Simulation summary

A (11-20) slab of BaAlSiH [P3m1] (t_film = 8.6 Å) was studied in PBEsol, where its calculated direct band gap equals 0.688 eV.
A (100) slab of GeSiO4 [P-42_1m] (t_film = 6.5 Å) was studied in HSE06@PBE, where its calculated direct band gap equals 4.666 eV.
Measurements on bulk Y2O3 (Ia-3) find a band gap of 5.7 eV. Within PBE, a (0001) slab of Y2O3 [R-3c] (t_film = 7.6 Å) is found to have a calculated direct band gap of 2.844 eV.
Within GLLB-SC, Sb4SSeTe4 [Cm] is found to have a calculated direct band gap of 0.484 eV.
A freestanding sheet of SnSSe [P2_1/m] (2 monolayers) was studied in HSE06+D3(BJ), where its calculated direct band gap equals 1.687 eV.
Ag4WO4 [I4/mmm] was studied in HSE06@PBE, where its calculated direct band gap equals 1.185 eV.
A freestanding sheet of GeSSe [P3m1] (1 monolayer) was studied in r2SCAN+D3(BJ), where its calculated direct band gap equals 1.015 eV.
Within vdW-DF, scheelite-type YAsO4 is found to have a calculated direct band gap of 4.158 eV.
A (010) slab of SnHfS3 [Pnma] (t_film = 3.7 Å) was studied in HSE06@PBE, where its calculated direct band gap equals 3.010 eV.
Experimentally, bulk SnO2 (tetragonal, P42/mnm) has a band gap of 3.6 eV. Within PBE, the (001) surface of pyrite-type SnO2 [Pa-3] (5.1 Å film) is found to have a calculated direct band gap of 1.102 eV.
Within HSE06@PBE, a (11-20) slab of SiSn [P6_3mc] (4.2-Å-thick slab passivated with hydrogen) is found to have a calculated direct band gap of 3.651 eV.
As measured, bulk GeS (Pnma) has a smallest direct gap of 1.7 eV (single crystal, 20 K, photoreflectance). Within HSE06@PBE, a freestanding sheet of orthorhombic GeS [Pnma] (2 monolayers) is found to have a calculated direct band gap of 2.113 eV.
Within HSE06@PBE, the (11-20) surface of GaAlSb2 [R3m] (8.7 Å film) is found to have a calculated direct band gap of 1.538 eV.
A (110) slab of Na2PtH6 [Fm-3m] (t_film = 10.2 Å) was studied in HSE06@PBE, where its calculated direct band gap equals 4.683 eV.
Within HSE06@PBE, Ga3P2As [P3m1] is found to have a calculated direct band gap of 2.106 eV.
A (010) slab of As2STe2 [Cm] (t_film = 5.9 Å) was studied in PBEsol (remark: doubtful: the gap is so narrow that the bands may be crossed or inverted), where its calculated direct band gap equals 0.151 eV.
Within LDA, a freestanding sheet of PtSSe [P2_1/m] (3 monolayers) (remark: doubtful: the gap is so narrow that the bands may be crossed or inverted) is found to have a calculated direct band gap of 0.529 eV.
Within PBE0, a (100) slab of In3P2As [Imm2] (t_film = 6.3 Å) is found to have a calculated direct band gap of 2.306 eV.
Within RPBE+D3, Ag2BrI [R3m] is found to have a calculated direct band gap of 1.255 eV.
Experimentally, bulk ZrTiO4 (alloy, Pbcn) has a band gap of 3.65 eV (diffuse reflectance at room temperature). A (100) slab of ZrTiO4 [Pmn2_1] (t_film = 5.8 Å) was studied in HSE03, where its calculated direct band gap equals 5.532 eV.
A (111) film of Na2S (about 11 Å thick, with Li for the outermost Na) was studied in HSE06@PBE, where its calculated direct band gap equals 3.722 eV.
A (001) slab of TiGeO4 [I4_1/a] (t_film = 5.1 Å) was studied in HSE06, where its calculated direct band gap equals 4.488 eV.
Within HSE06@PBE, a freestanding sheet of MoSeS [P-3m1] (1 monolayer) is found to have a calculated direct band gap of 2.311 eV.
Within HSE06@PBE, a (110) surface slab of CdZnTe2 (approx. thickness 9 Å, Se instead of the outermost Te) is found to have a calculated direct band gap of 1.992 eV.